We ran TPSS on a sheet of WMoS4 and found that its computed minimum direct band gap is 1.839 eV.

We ran r2SCAN+D3(BJ) on HfZrTi2O8 in C2/m and found that its computed minimum direct band gap is 2.780 eV.

We ran revPBE+D3(BJ) on Ga2AlBAs4 in Pm (-0.75% uniaxial strain along [100]) and found that its computed minimum direct band gap is 0.630 eV.

We ran GGA-PBEsol on GeSi3O8 in C2 (+0.8% uniaxial strain along [010]) and found that its computed minimum direct band gap is 4.594 eV.

When rock salt lead sulfide is calculated with GW (G₀W₀@PBE), the computed minimum direct band gap is 0.822 eV. Experimentally, PbS (Fm-3m) has a smallest direct gap of 0.41 eV (rocksalt, 300 K, direct).

We ran HSE06@PBE on trigonal Al$_4$SSe$_3$ in P3m1, #156 and found that its computed minimum direct band gap is 3.052 eV.

We ran LDA on tetragonal GeO$_2$ (germanium dioxide) in I$\bar{4}$m2, #119 and found that its computed minimum direct band gap is 3.586 eV. In the lab, GeO2 (rutile, P42/mnm) shows a band gap of 4.68 eV.

We ran GGA-PBE on Al3AsSb2 in Imm2 and found that its computed minimum direct band gap is 1.013 eV.

We ran HSE06 on tetragonal CuNaS in P4/nmm, #129 and found that its computed minimum direct band gap is 1.663 eV.

When Cs2PbSnBr6 in P4/mmm (-1.2% biaxial strain in the (110) plane) is calculated with PBE0, the computed minimum direct band gap is 2.359 eV.

When tetragonal BaHf$_2$O$_6$Sr in P4/mmm, #123 is calculated with r²SCAN, the computed minimum direct band gap is 4.476 eV.

We ran PBE0 on In2CS in P3m1 and found that its computed minimum direct band gap is 1.134 eV.

We ran LDA on trigonal Bi$_4$GeTe$_7$ in P$\bar{3}$m1, #164 (ε_[0001] = -1.5%, uniaxial) and found that its computed minimum direct band gap is 0.217 eV. When unstrained Bi4GeTe7 (P-3m1) is measured, the band gap is 0.21 eV (electrical resistivity).

When a sheet of GeS (+1.6% uniaxial strain in its plane, at right angles to a shortest lattice vector) is calculated with LDA, the computed minimum direct band gap is 1.456 eV.

We ran GGA-PBE on cassiterite (tin dioxide) (-1% equibiaxial strain in (001)) and found that its computed minimum direct band gap is 0.712 eV. In experiments on unstrained SnO2 (P42/mnm), the band gap is 3.6 eV (300 K, optical).

We ran GLLB-SC on a freestanding sheet of Bi (bismuth) and found that its computed minimum direct band gap is 1.081 eV.